First-principles data

monoclinic GeN4Si2 (P21/m), biaxial ε_∥ = +3%, (001) plane
functional: DFT (PBEsol)
electron effective mass: 0.40 m_e

tetragonal strontium hafnium sulfide (SrHfS3) (P4mm)
functional: DFT (PBEsol)
electron effective mass: 0.24 m_e

tetragonal OPb2Se (P-4m2)
functional: LAK
electron effective mass: 0.13 m_e

orthorhombic Al5AsNP3 (Imm2)
functional: DFT (r2SCAN)
electron effective mass: 0.33 m_e

hexagonal AgCs3S (P63/mmc)
functional: DFT (r2SCAN)
electron effective mass: 0.57 m_e

PbCl2-type tin dichloride, biaxial ε_∥ = +1.5%, (100) plane
functional: vdW-DF
remark: doubtful
electron effective mass: 0.96 m_e

monoclinic AlGa4InN6 (Cm), biaxial ε_∥ = -1%, (010) plane
functional: DFT (PBEsol)
electron effective mass: 0.17 m_e

zinc-blende ZnS
functional: GLLB-SC
electron effective mass: 0.20 m_e
observed: electron mass = 0.2 m_e (infrared cyclotron resonance in pulsed fields)